Simulation summary

We ran HSE06 hybrid DFT on Bi$_2$SO$_5$ (P1) (at 5 GPa) and found that its electron effective mass is 0.61 m_e. We ran DFT (PBEsol) on Ge2Mg2S3Te (Cm) and found that its hole mass (harmonic mean over directions) is 0.313 m_e. When the Gd-Mg-Cd compound Gd$_3$MgCd$_{12}$ (P$\bar{6}$m2) is calculated with r2SCAN meta-GGA, the magnetic moment is 1.4 μB/atom. When scheelite-type barium molybdate(VI) is calculated with DFT (PBEsol), the elastic constant C33 is 84.15 GPa, the elastic constant C44 is 27.80 GPa, the Poisson's ratio (Hill average) is 0.325, the longitudinal speed of sound in a polycrystal is 4.389 km/s, the transverse speed of sound in a polycrystal is 2.237 km/s and the elastic Debye temperature is 294.1 K. As measured, it has a Debye temperature of 295 K (calorimetric, relaxation calorimetry at very low temperatures).